First-principles data

Compound & Symmetry & Case & Functional & Remark & Mean atomic volume [Å^3/atom] & measured \\
\hline
LaHfNbO6 & P-31c, No. 163 & +1% biaxial strain in the (0001) plane & r²SCAN+D3(BJ)-ATM & - & 14 & - \\
Sr2NiCuSb2 & P-6m2, No. 187 & -2.4% biaxial strain in the (0001) plane & DFT-LDA & - & 23 & - \\
V5Cr & P4/mmm & - & PET-OMat-S (machine-learned potential) & - & 13 & - \\
VCrPt4 & Pmmm & -1.5% uniaxial strain along [010] & r2SCAN meta-GGA & doubtful & 15 & - \\
In2GaP2Sb & Cm & - & DFT (PBEsol) & - & 26 & - \\
Cs3NaMoWO8 & P3m1, No. 156 & -0.5% biaxial strain in the (0001) plane & PET-MAD-S 1.6 (machine-learned potential) & - & 20 & - \\
HfAuCu4 & F-43m, No. 216 & - & MS-B86bl & - & 14 & - \\
BaZnGa2Mg & I-4m2, No. 119 & - & SevenNet-0 (machine-learned potential) & - & 24 & - \\
SrCaLa2Pd4As4 & C2/m & - & r2SCAN meta-GGA & - & 23 & - \\
dinickel germanide & P6_3/mmc, No. 194 & -1% biaxial strain in the (11-20) plane & r2SCAN meta-GGA & - & 11 & - \\
ordered Zn0.25Hg0.75S & R3m, No. 160 & - & Stillinger-Weber (force field) & - & 24 & - \\
Ti2NbCoIr2Al6 & Amm2, No. 38 & - & HSE06 hybrid DFT & - & 14 & - \\
titanium nitride bromide & R-3m, No. 166 & -1% uniaxial strain along [11-20] & MACE-MPA-0+D3(BJ) (machine-learned potential) & - & 17 & unstrained TiNBr (Pmmn): volume 18.26 Å³/atom (diffraction) \\
CeSnO4 & P4/mmm, No. 123 & - & HSE06 hybrid DFT & - & 12 & - \\
SnSi2Ge3 & Cm, No. 8 & +2% biaxial strain in the (001) plane & HSE06 hybrid DFT & - & 24 & - \\
Mg3NiO4 & Pm-3m, No. 221 & +3% uniaxial strain along [110] & HSE06 hybrid DFT & - & 9 & - \\
BaAuCdGe2 & I-4m2, No. 119 & - & DFT (PBEsol) & - & 23 & - \\
BaMgSe2 & Cmcm & - & DFT (PBEsol) & - & 29 & - \\
Mg2Pb2SnS5 & R3m & at 1 GPa & r²SCAN+SOC & - & 22 & - \\
TaIrCoNi & I-4m2, No. 119 & - & MACE-MPA-0 (machine-learned potential) & - & 13 & - \\
TiTaCu & P4/nmm, No. 129 & - & r2SCAN meta-GGA & - & 15 & - \\
MgGaBi & F-43m & - & DFT (PBEsol) & - & 26 & - \\
germanium diselenide & P-3m1, No. 164 & - & DFT (PBEsol) & - & 23 & - \\
V8NiPd2Pt & C2/m & - & DFT (PBEsol) & - & 13 & - \\